Simulation summary

DFT (PBEsol) run on InAlYN3 [P3m1] finished: static permittivity = 40.1
DFT (r2SCAN) run on Fe2PBr [P4mm], spins ferromagnetic finished: density of states within about 0.4 eV of the Fermi level = 0.490 states/eV per atom, spin polarisation near the Fermi level = -18.50 %, largest spin moment on one atom = 2.837 μB
DFT (PBEsol) run on bcc Fe [Im-3m] finished: bulk modulus = 219 GPa [measured: bulk modulus = 169.8 GPa (bcc)]
PBE+D3(BJ) run on LiSbNF [R3m] finished: energy of formation = -1.13 eV per atom
r²SCAN+rVV10 run on fcc Ir [Fm-3m] finished: density of states within about 0.2 eV of the Fermi level = 0.873 states/eV per atom, mean Fermi velocity = 8.212 10⁵ m/s
DFT (PBEsol) run on NbRuSr2O6 [I4/m], -1.6% equibiaxial strain in (001) finished: volume = 12.1 Å³ per atom
DFT (r2SCAN) run on GaInAs2 [P3m1] finished: lowest optical phonon at the zone centre (negative if imaginary) = 50.37 cm⁻¹
DFT (r2SCAN) run on MoTa2N3 [P3] finished: density = 12.31 g/cm³, mean distance to the nearest neighbour = 2.063 Å, lattice constant a = 5.187 Å, lattice constant c = 5.788 Å, mean distance from the Mo site to its first shell of neighbours = 2.110 Å
DFT (r2SCAN) run on NiB [P63/mmc], +3% equibiaxial strain in (0001) finished: volume = 8.6 Å³ per atom [measured: unstrained NiB (Cmcm): volume = 8.02 Å³/atom (diffraction)]
rev-vdW-DF2 run on MoWSeTe3 [P3m1], -0.8% equibiaxial strain in (0001) finished: strain normal to the (0001) plane = 0.383 %
PET-MAD-S 1.6 (machine-learned potential) run on YIn2N3 [P-3m1] finished: volume = 13.2 Å³ per atom
DFT-LDA run on B2 VRu [Pm-3m] finished: density of states within about 0.2 eV of the Fermi level = 1.508 states/eV per atom, mean Fermi velocity = 3.161 10⁵ m/s, shear modulus (Hill average) = 84.02 GPa, Young's modulus (Hill average) = 229.8 GPa, elastic constant C11 = 363.8 GPa, elastic constant C12 = 250.6 GPa
DFT (r2SCAN) run on Ge3Si [P-4m2], -3% equibiaxial strain in (100) finished: lowest optical phonon at the zone centre (negative if imaginary) = 87.35 cm⁻¹
DFT-LDA run on cubic AlF3 (remark: doubtful; without LO-TO splitting) finished: top optical phonon = 675 cm⁻¹
DFT-LDA run on PbSeO3, sheet finished: calculated band gap = 3.66 eV
WC run on Zn3CdO4 [P3m1], +1.5% equibiaxial strain in (0001) (remark: doubtful: it includes the strain energy of another functional's geometry) finished: energy relative to the unstrained cell = 3.522 meV/atom
PBE+U run on orthorhombic CrLuO3 finished: volume = 10.9 Å³ per atom
SevenNet-0 (machine-learned potential) run on zinc-blende SiGe [F-43m] finished: shear modulus (Hill average) = 31.46 GPa, Young's modulus (Hill average) = 83.07 GPa, elastic constant C11 = 114.2 GPa, elastic constant C12 = 58.30 GPa, elastic constant C44 = 34.03 GPa
DFT (PBEsol) run on MnS2 [Fd-3m], antiferromagnetic order between adjacent (001) planes finished: volume = 16.7 Å³ per atom [measured: MnS2 (Pa-3): volume = 18.76 Å³/atom (diffraction)]
PET-MAD-S 1.6 (machine-learned potential) run on W4K3O12 [Im-3m], uniaxial strain ∥ [001]: -2% finished: volume = 12.3 Å³ per atom
MACE-MPA-0 (machine-learned potential) run on GaIn2AlN2As2 [P2], uniaxial strain ∥ [010]: +0.8% finished: volume = 18.9 Å³ per atom
WC run on MgGdIr4 [F-43m], on the lattice of MgGdNi4 finished: density of states within about 0.2 eV of the Fermi level = 0.820 states/eV per atom, spin polarisation near the Fermi level = 5.31 %, largest spin moment on one atom = 6.903 μB
DFT (PBE) run on alpha-Ti [P63/mmc], (0001) biaxial strain, ε∥ = +1.5%, ε⊥ = 0 finished: density of states within about 0.2 eV of the Fermi level = 1.122 states/eV per atom, mean Fermi velocity = 2.670 10⁵ m/s, energy relative to the unstrained cell = 6.069 meV/atom, mean in-plane stress, positive in tension = 3.628 GPa
DFT (r2SCAN) run on BiMgCsH6 [P3m1] finished: energy of formation = 0.08 eV per atom
DFT (PBE) run on H2HgSiO4 [Pmc21] (remark: doubtful: it includes the strain energy of another functional's geometry) finished: energy of formation = -1.24 eV per atom
DFT-LDA run on SiO2 [P6322] (remark: doubtful) finished: hole mass (harmonic mean over directions) = 1.592 m_e
PBE+D3(BJ) run on Ga3In2P5 [C2] (remark: doubtful: it includes the strain energy of another functional's geometry) finished: energy of formation = -0.32 eV per atom
DFT (PBE) run on Hg2AgAu [Pmm2], -2.25% equibiaxial strain in (001) (remark: doubtful: it includes the strain energy of another functional's geometry) finished: energy relative to the unstrained cell = 14.36 meV/atom
AM05 run on Al2PtRh [P4/mmm], cell parameters taken from RhNiAl2 finished: density of states within about 0.2 eV of the Fermi level = 0.510 states/eV per atom, mean Fermi velocity = 5.004 10⁵ m/s
DFT (PBEsol) run on SnGaCuAg5 [Pmm2] finished: density of states within about 0.2 eV of the Fermi level = 0.273 states/eV per atom
DFT (PBE) run on Zn3SnTe4 [P4/mmm] finished: density of states within about 0.2 eV of the Fermi level = 0.323 states/eV per atom
DFT (PBEsol) run on delafossite CoPdO2, uniaxial strain ∥ [1-100]: -4.5% finished: volume = 9.9 Å³ per atom